DFT results

When orthorhombic B3N2As [Fmm2] is calculated with GFN1-xTB (tight binding), the V/N is 11.7 Å³/atom.
We ran PBEsol on tetragonal NiPt2Mg [P4/mmm] (ferromagnetically ordered) and found that its a is 3.895 angstrom, its c-axis length is 3.661 angstrom, its volumetric mass density is 14.14 g/cc and its mean nearest-neighbor separation is 2.673 angstrom.
We ran PBEsol on trigonal SiC [P3m1] and found that its V/N is 10.3 Å³/atom. Experimentally, SiC (R3m) has a volume of 10.33 Å³/atom (diffraction).
We ran HSE06 on hexagonal AgLiC2 [P-6m2] and found that its calculated band gap is 2.44 eV.
We ran PBEsol+SOC on CePt2Zn3 [P6/mmm] (-3% biaxial strain in the (0001) plane) and found that its magnetic moment per atom is 0.01 μB per atom.
When rhombohedral Hg2STe [R3m] is calculated with LDA, the mean density of states in a window of roughly ±0.2 eV centred on EF is 0.094 states/eV per atom.
When tetragonal Ti2LaBaS5 [P4/mmm] is calculated with SevenNet-l3i5 (machine-learned potential), the bulk modulus K is 64 GPa.
When trigonal Zn3HgS4 [P3m1] is calculated with TASK, the hole conductivity effective mass (directional harmonic mean) is 0.620 m_0.
We ran LDA on Ti2Co8Zn3InGa2 [I4/mmm] (on the lattice of Ti2Rh8Zn3InGa2) and found that its mean density of states in a window of roughly ±0.4 eV centred on EF is 0.778 states/eV per atom.
We ran HSE06 on tetragonal Au5AgPd2Hf4 [I4mm] (40% unlike-species pairs, I4mm ordering) (remark: doubtful: it includes the strain energy of another functional's geometry) and found that its E_f is -0.69 eV per atom.
We ran HSE06 on monoclinic CdSnPbSe3 [P21/m] and found that its volumetric mass density is 6.095 g/cc, its mean nearest-neighbor separation is 2.720 angstrom, its a is 8.908 angstrom, its unit-cell parameter b is 4.237 angstrom, its c-axis length is 9.772 angstrom and its conventional unit-cell parameter β is 93.90 deg.
When monoclinic ZnPbSe2 [C2/m] is calculated with r2SCAN, the V/N is 24.5 Å³/atom.
We ran HSE06 on wurtzstannite SnZnCu2S4 and found that its calculated Eg (direct) is 1.405 eV.
When CaH4O2Br2 [C2/m] is calculated with SG4, the calculated Eg (direct) is 5.116 eV.
When rhombohedral TlInBr6 [R-3] is calculated with r2SCAN, the arithmetic mean of the Voigt and Reuss shear moduli is 12.48 GPa, the isotropic Young's modulus in the Voigt–Reuss–Hill (VRH) scheme is 31.80 GPa, the elastic constant C11 is 35.60 GPa, the elastic constant C12 is 12.23 GPa and the elastic constant C13 is 17.81 GPa.
When rhombohedral Zn2HgSn2Te5 [R3m] is calculated with MACE-MPA-0 (machine-learned potential) (remark: without LO-TO splitting), the highest-frequency Γ mode without LO–TO splitting is 164 cm^-1.
When tetragonal NbAs [I41md] (+0.75% [100]/[001] shear strain) is calculated with PBEsol, the elastic strain energy is 0.146 meV atom⁻¹ and the shearing stress is 0.479 GPa.
When trigonal AlIn3P2As2 [P3m1] is calculated with PBEsol, the V/N is 25.4 Å³/atom.
When tetragonal Ni2SrBa3P2O12 [P-4m2] is calculated with r2SCAN+rVV10, the mean density of states in a window of roughly ±0.4 eV centred on EF is 0.446 states/eV per atom, the near-EF spin polarization is -65.62 % and the maximum site-projected spin moment is 1.744 μ_B.
When triclinic Cd2Zn2Y2Mg [P1] is calculated with PET-OMat-S (machine-learned potential), the shear sound speed (polycrystalline) is 2.026 km/s and the θD from the mean sound velocity is 238.7 K.
When tetragonal Sn2Pd2Y [I4/mmm] is calculated with LDA, the mean density of states in a window of roughly ±0.2 eV centred on EF is 0.520 states/eV per atom.
When RuCoNiCu2Al5 [Amm2] (-3.6% uniaxial strain along [001], other dimensions held) is calculated with HSE06, the mean density of states in a window of roughly ±0.2 eV centred on EF is 0.192 states/eV per atom, the near-EF spin polarization is 11.08 % and the maximum site-projected spin moment is 1.294 μ_B.
We ran MEAM (force field) on Cr3Ni [Pm-3n] (+1% biaxial strain in the (001) plane) and found that its V/N is 12.3 Å³/atom.
We ran r2SCAN on cubic CdO [Fm-3m] (+0.8% (001) biaxial strain) and found that its V/N is 13.3 Å³/atom. In experiments on unstrained CdO (Fm-3m), the volume is 12.94 Å³/atom (diffraction).
We ran PBEsol on B2 AuTi (remark: doubtful) and found that its magnetic moment per atom is 0.36 μB per atom.
We ran r2SCAN+rVV10 on monoclinic GaBr2 [Cm] and found that its d_min(Ga–any atom) is 2.327 angstrom.
When orthorhombic MoTiTa2Si4 [Pmm2] (under uniaxial strain of +0.5% in the [010] direction) is calculated with LDA, the V/N is 14.8 Å³/atom.
We ran PBEsol on Ga5AlAs4Sb2 [P3m1] (+2.4% biaxial strain in the (0001) plane) and found that its V/N is 25.6 Å³/atom.
When Zn4InAlO7 [P63/mmc] (-0.8% uniaxial strain along [1-100]) is calculated with r2SCAN, the calculated band gap is 1.75 eV.
We ran PBEsol on orthorhombic SnVO4 [Pmn21] and found that its bulk modulus K is 68 GPa.
When Cu2GaAlSe4 [Ama2] is calculated with LDA, the calculated band gap is 0.00 eV. Experimentally, CuAl0.5Ga0.5Se2 (alloy) has a band gap of 2.21 eV (single crystal, 10 K, from A exciton series, wavelength-modulated reflectivity).
We ran rVV10 on triclinic C6H6GaIO2 [P-1] and found that its bulk modulus K is 12 GPa.